Calculations on BaAl2SnO6 (#121) with SevenNet-0 (machine-learned potential) (remark: without LO-TO splitting) yield a top zone-centre optical mode of 662 cm⁻¹.
With GGA-PBEsol, we obtain for a 2D slab of MoSTe a harmonic average of the effective mass of holes over crystal directions of 5.334 mₑ.
Calculations on Cu2NiF6 (P42/mnm) with r²SCAN yield a largest single-site spin moment (m_max) of 1.730 μB.
With GGA-PBEsol, we obtain for body-centered cubic niobium metal an elastic constant C44 of 18.27 GPa. Experimentally, it has a C44 of 28.5 GPa (300 K).
Calculations on PbSb2O6-type SrSb2O6 (P-31m) with RPBE yield a cell volume per atom of 16 Å3/atom. Experiment gives it a volume of 14.35 Å³/atom (294 K, diffraction).
With GGA-PBE, we obtain for HfGe2SiO8 (#5) an effective mass of electrons of 0.61 mₑ.
With PET-OMat-S (machine-learned potential), we obtain for Ir2FeSn (Fm-3m) a cell volume per atom of 16 Å3/atom.
With GGA-PBEsol, we obtain for VFe2Be (#225) a total magnetic moment per atom of 0.2 Bohr magnetons per atom.
Calculations on LiIrAl2 (#225) with GGA-PBE yield an electronic DOS in a window of about ±0.2 eV centered on the Fermi energy of 0.391 states/eV per atom and a mean carrier speed at the Fermi energy of 7.796 10⁵ m/s.
Calculations on LiMg (P-6m2) (+1.5% biaxial strain in the (10-10) plane) with MEAM (force field) (remark: doubtful) yield a cell volume per atom of 21 Å3/atom.
With GGA-PBEsol, we obtain for LaSbIn2O6 (#155) (remark: without LO-TO splitting) a top zone-centre optical mode of 617 cm⁻¹.
Calculations on HfSSe (#156) (-1.5% [0001] uniaxial strain) with PBE+D3(BJ) yield a cell volume per atom of 23 Å3/atom.